Computed values

Al2NP (11-20) [P3m1], 15.7-Å-thick slab by PBE -> electron affinity 4.41 eV
lead tin telluride (PbSn4Te5) [I4/mmm], (110) slab, 9.7-Å-thick slab by PET-MAD-S 1.6 (machine-learned potential) -> γ_surf 0.26 J m⁻²
Lu2Si2O7 (110) [C2/m], 5.3-Å-thick slab by HSE06@PBE -> ionization potential 7.79 eV
Li-Mg compound LiMg7 [P-6m2], neutral magnesium monovacancy (V(Mg)) (site 2 of 3), 48-atom supercell at +0.5% (0001) epitaxial strain by PBEsol -> average outward relaxation of the first-neighbor shell around the defect -0.031 angstrom, displacement d_max of the most displaced host atom 0.058 angstrom
ruthenium silicide (Ru2Si) [Pnma], neutral ruthenium monovacancy (V(Ru)) (site 2 of 2), cell size N_atoms = 24 by PW91 -> density of states within about 0.4 eV of the Fermi energy 0.856 states/eV per atom
nickel aluminum arsenide (Ni2AlAs) [Pmn2_1], zinc replacing aluminum (Zn(Al)), (001) biaxial strain ε∥ = -0.8% (ordered-cell indexing), 25% Zn by PBE -> density of states within about 0.4 eV of the Fermi energy 0.379 states/eV per atom
cesium cadmium phosphide (CsCd4P3) [R-3m], (11-20) slab, 8.7-Å-thick slab by PET-OMAD-S (machine-learned potential) -> γ_surf 0.44 J m⁻²
MgGeFe4O8 [F-43m], neutral oxygen monovacancy (V(O)) (next to 3 Fe and 1 Mg), 28-atom simulation cell, with respect to the elemental phases by WC (remark: doubtful: it includes the strain energy of another functional's geometry) -> E_f 3.65 eV
YSc2In3N6 [P3m1], C substituting for N (site 1 of 6), 1 in 18 by PBEsol (remark: doubtful) -> total spin moment per cell 0.343 Bohr magnetons, largest on-site spin moment 0.053 Bohr magnetons
rock-salt PbSe [Fm-3m], (110) surface, 6.6 Å film by PBE -> work function φ 4.39 eV
InAl2As3 [P3m1], (11-20) surface, 4.1 Å film by WC -> electron affinity 3.56 eV
ZrSiTe [P4/nmm], neutral Si vacancy, 24-atom cell, from the pure elements by PBE (remark: doubtful: it includes the strain energy of another functional's geometry) -> E_f 2.23 eV
lithium strontium germanide (LiSr2Ge3) [Pnnm], (010) slab, 17.6-Å-thick slab by PBEsol -> avg. NN distance rNN 2.778 angstrom, height difference between the highest and lowest nuclei in the film 16.36 angstrom, minimum interatomic distance 2.468 angstrom
B1 NaI (110), 9.0-Å-thick slab by HSEsol -> calculated smallest direct gap 4.252 eV; vs experiment: bulk NaI (Fm-3m): band gap = 5.86 eV
AlSb [F-43m], (110) surface, 17.5 Å film by GLLB-SC -> calculated energy gap 1.31 eV; vs experiment: bulk AlSb (sphalerite, F-43m): band gap = 1.6 eV (298 K)
Au-Ag compound Au2Ag [P-3m1] by PBEsol -> unit cell dimension a 2.880 angstrom, lattice parameter c 7.031 angstrom
W3MoN4 [P3m1], neutral B interstitial, 32-atom cell by PBE -> density of states within about 0.4 eV of the Fermi energy 0.580 states/eV per atom
ordered W0.5Mo0.5Si2 [Cmmm] by PBE -> V/N 13.6 A^3/atom
zinc-blende ZnS (110), 5.7-Å-thick slab by PBE+D3(BJ) -> electron affinity 3.58 eV; vs experiment: electron affinity = 3.8 eV ((110) face, photoemission ionisation energy minus band gap)
Pb4SO3, sheet by PBE -> calculated energy gap 1.48 eV
ordered MoSe0.5Te1.5 [P3m1], chlorine replacing tellurium (Cl(Te)) (site 1 of 3), 1 out of 12 by rev-vdW-DF2 -> calculated energy separation between the highest filled and lowest empty states 0.000 eV
CdI2-type HfSe2, isolated sheet, 2-layer stack by LDA -> ionization potential 5.55 eV
zirconium tungsten telluride (ZrWTe8) [P422], (110) slab, 18.3-Å-thick slab by MACE-MPA-0 (machine-learned potential) -> γ_surf 0.13 J m⁻²
Ru-Rh-Co-Al compound RuRhCoAl3 [Amm2], (010) slab, 10.3-Å-thick slab by PBE -> density of states within about 0.2 eV of the Fermi energy 0.517 states/eV per atom
VFe, (110) film, about 10 Å thick by PBE (remark: doubtful) -> calculated energy gap 0.00 eV
tetragonal BiOBr, isolated sheet, 2-layer stack by r2SCAN+D3(BJ) -> cleaving energy 0.32 J m⁻²
GeSi5 [P-3m1] by r2SCANh -> calculated largest energy gap near the Fermi level 0.982 eV, calculated energy separation between the highest filled and lowest empty states 0.982 eV
strontium cobalt oxide (Sr2Co2O5) [P4/mmm], neutral oxygen monovacancy (V(O)) (next to 2 Co), 36-atom simulation cell, with respect to the elemental phases by PBE -> E_f 2.29 eV
ordered Cd0.5Zn0.5Te (110) [I-42d], 4.5-Å-thick slab by HSE06@PBE -> calculated energy gap 2.90 eV
SnGeSeTe [R3m], (11-20) surface, 4.2 Å film by PBE -> calculated energy gap 0.91 eV
wurtzite GaN [P63mc], neutral Ga vacancy, 36-atom cell by PBE -> calculated largest energy gap near the Fermi level 1.454 eV, calculated energy separation between the highest filled and lowest empty states 0.138 eV; vs experiment: undoped GaN (wurtzite, P63mc): band gap = 3.44 eV (300 K)
monoclinic Ga2S3 (010), 9.8-Å-thick slab by PBE -> ionization potential 6.24 eV